## cubic LaPd6Sn (space group Fm-3m, cubic)
LDA results
average volume per atom: 16.2 Å3/atom

## Sc5SeS4 (space group R-3m)
r²SCAN results
formation energy per atom: -2.05 eV atom⁻¹

## tetragonal MgCu2Si2(103) (space group I4/mmm, tetragonal)
GGA-PBEsol results
work function: 4.59 eV

## cubic MgF2 (space group Fd-3m, cubic)
a hybrid's calculation of manganese's light (HSE06 ΔSCF on r2SCAN+U's structure, scaled to measurement) results
Mn²⁺ emission energy: 2.39 eV